DFT results

formula & space group & case & method & mean atomic volume [Å³/atom] & measured \\
\hline
rhombohedral Ga3AlO6 & R-3, no. 148 & - & r2SCAN+rVV10 & 9.3 & - \\
Bi7Ru16NbO48 & P-31m & - & r2SCAN meta-GGA & 12.4 & - \\
monoclinic Ag2InAlO4 & P2/m, no. 10 & - & r2SCAN meta-GGA & 12.8 & - \\
monoclinic NaLi2ScBr6 & C2, no. 5 & - & r2SCAN+rVV10 & 26.1 & - \\
olivine-type calcium thiosilicate & - & - & r2SCAN+rVV10 & 24.3 & - \\
monoclinic Sc7Pt2S2 & C2/m, no. 12 & - & r2SCAN meta-GGA & 20.6 & - \\
KPb2(CO3)2F & P63/mmc & - & r2SCAN+rVV10 & 13.8 & volume 14.12 Å³/atom (296 K, diffraction) \\
orthorhombic NaBi3O4I2 & Amm2, no. 38 & - & HSE06 hybrid DFT & 21.5 & - \\
trigonal PbTe2 & P-3m1, no. 164 & - & r2SCAN+rVV10 & 32.8 & - \\
monoclinic Ti6C5H & C2/m, no. 12 & - & r2SCAN meta-GGA & 10.2 & - \\
BaGa2SiS6 & P1 & - & r2SCAN meta-GGA & 23.3 & - \\
monoclinic Sc5ZrN6 & C2/m, no. 12 & - & r2SCAN meta-GGA & 11.5 & - \\
monoclinic La3O3(PO4) & C2/m, no. 12 & - & r2SCAN meta-GGA & 16.1 & - \\
tetragonal NaZnAs & P4/nmm, no. 129 & - & r2SCAN+rVV10 & 19.9 & - \\
rhombohedral N8Te6 & R-3, no. 148 & spin polarization neglected & r2SCAN meta-GGA & 18.2 & - \\
triclinic Sc2VO5 & P1, no. 1 & - & r2SCAN+U & 11.0 & Sc2VO5 (I-4): volume 11.08 Å³/atom (296 K, diffraction) \\
cubic MoRh3 & Pm-3m, no. 221 & - & r2SCAN meta-GGA & 14.0 & MoRh3 (P63/mmc): volume 14.02 Å³/atom (diffraction) \\
triclinic Zr7W(P2O7)8 & P-1, no. 2 & - & PBE0 & 14.9 & - \\
MnAg20Au15 & Pmm2 & - & r2SCAN meta-GGA & 17.3 & - \\
trigonal Sr24Hf5ZrO36 & P-3, no. 147 & - & r2SCAN meta-GGA & 15.7 & - \\
Sc3IrCu2 & P-3m1 & - & r2SCAN meta-GGA & 16.8 & - \\
AlF3 & C2/m & - & r2SCAN meta-GGA & 11.8 & AlF3 (R-3c): volume 10.92 Å³/atom (diffraction) \\
Sc4HfSiN4 & R-3m & - & r2SCAN meta-GGA & 12.8 & - \\
TiSnO4 & Cmmm & - & r2SCAN+U & 11.3 & - \\